First-principles data

rutile-type ZrO₂, on the lattice of SnO2 by SCAN => calculated smallest direct gap 4.144 eV; vs observed: unstrained ZrO2 (monoclinic, P21/c): smallest direct gap 5.3 eV (electron energy loss spectroscopy)
Co2RuNi in Cmmm by PBEsol => average volume per atom 11 Å^3/atom
tetragonal TaAlBa₂Se₆ in P4/mmm, tetragonal, at 2 GPa by SevenNet-0 (machine-learned potential) => average volume per atom 26 Å^3/atom
hexagonal Mo₂SSe₃ in P6̄m2, hexagonal, -0.5% biaxial strain in the (0001) plane by HSE06@PBE => calculated smallest direct gap 1.573 eV
trigonal CdGeNAs in P3m1, trigonal by SevenNet-0 (machine-learned potential) => average volume per atom 20 Å^3/atom
Co3CdN in Pm-3m by r²SCAN => mean density of states in a window of roughly ±0.2 eV centred on E_F 0.548 states/eV per atom, spin polarization near E_F -53.18 %, highest spin moment of any atom 1.296 μB
monoclinic FeAu₂ScO₄ in C2/m, monoclinic, -0.5% biaxial strain in the (001) plane by r²SCAN => average volume per atom 13 Å^3/atom
orthorhombic Ni₂PtMn in Pmm2, orthorhombic, -1% biaxial strain in the (001) plane by PBEsol => cell parameter a 2.673 Å, unit-cell parameter b 4.127 Å, unit-cell edge length c 4.407 Å, density 12.55 g/cm3, mean distance to the closest neighbouring atom 2.527 Å, minimum first-shell distance around Mn 2.515 Å
cubic In₂S in Pn3̄m, cubic by PBEsol => enthalpy of formation 0.5 eV/atom
Al3PAsSb in P3m1 by LDA => calculated bandgap energy 0.4 eV
monoclinic Ga₁₀NiLu₃ in Cm, monoclinic by PBE => cell parameter a 15.55 Å, unit-cell parameter b 4.169 Å, unit-cell edge length c 9.871 Å, lattice angle β of the conventional cell 127.0 deg
cubic PbZrBa₂O₆ in Fm3̄m, cubic, -1% biaxial strain in the (111) plane by PBE => average volume per atom 16 Å^3/atom